DFT results

We ran HSE06+D3 on SnI4 (tin tetraiodide) in Pa-3 and found that its calculated direct band gap is 2.77 eV, its calculated band gap including spin-orbit coupling is 2.41 eV, its mass per unit volume is 4.90 g cm⁻³ and its signed distance to the hull of all other phases (positive above) is -79 meV per atom. In the lab, it shows a density of 4.473 g/cm³ (cubic, 273 K). In the lab, SnI4 (Pa-3) shows an optical gap of 2.6 eV (film, UV-vis absorption).
We ran HSE06 on MgZnHfO4 in P4122 and found that its calculated direct band gap is 5.33 eV.
We ran HSE06 on LuScO3 (lutetium scandate) in P-1 and found that its calculated direct band gap is 6.16 eV.
When Be4BCl3F8 in Amm2 is calculated with HSE06, the calculated direct band gap is 6.19 eV.
When orthorhombic lanthanum orthoferrite in Pnma is calculated with r²SCAN+U, the calculated direct band gap is 2.69 eV.
We ran HSEsol on Zn2OS in Pna2_1 and found that its calculated direct band gap is 2.87 eV, its mass per unit volume is 4.96 g cm⁻³ and its signed distance to the hull of all other phases (positive above) is 52 meV per atom.
We ran HSE06+D3 on Cs2LiCuTe2 in Pccm and found that its calculated direct band gap is 2.10 eV, its calculated band gap including spin-orbit coupling is 1.76 eV, its mass per unit volume is 5.37 g cm⁻³ and its signed distance to the hull of all other phases (positive above) is 30 meV per atom.
We ran HSE06 on BeZnSi2As4 in Pc and found that its calculated direct band gap is 1.88 eV, its calculated band gap including spin-orbit coupling is 1.56 eV, its mass per unit volume is 4.41 g cm⁻³ and its signed distance to the hull of all other phases (positive above) is 18 meV per atom.
We ran HSE06 on GaAlS2 in R3m and found that its calculated direct band gap is 3.29 eV and its calculated band gap including spin-orbit coupling is 2.11 eV.
When NaSr4SnSe2S2 in Pmmn is calculated with HSE06, the calculated direct band gap is 1.42 eV and the calculated band gap including spin-orbit coupling is 1.03 eV.
When ZrGe8Si3Se24 in P1 is calculated with HSE06, the calculated direct band gap is 2.36 eV.
We ran HSE06 on cubic gadolinium pyrogermanate and found that its calculated direct band gap is 5.07 eV, its calculated band gap including spin-orbit coupling is 4.74 eV, its mass per unit volume is 7.61 g cm⁻³ and its signed distance to the hull of all other phases (positive above) is 35 meV per atom. Experimentally, Gd2Ge2O7 (phase not stated) has a density of 6.7 g/cm³.
We ran r²SCANh on antiperovskite Ca3SnO in Pm-3m and found that its calculated direct band gap is 0.49 eV, its mass per unit volume is 3.79 g cm⁻³ and its signed distance to the hull of all other phases (positive above) is -58 meV per atom.
We ran HSE06 on half-Heusler TiPtSn and found that its calculated direct band gap is 2.21 eV.
We ran HSE06 on LiGeSeS in P21/c and found that its calculated direct band gap is 2.73 eV and its calculated band gap including spin-orbit coupling is 2.57 eV.
When Zn2Al2S5 in I-4m2 is calculated with HSE06, the calculated direct band gap is 2.96 eV.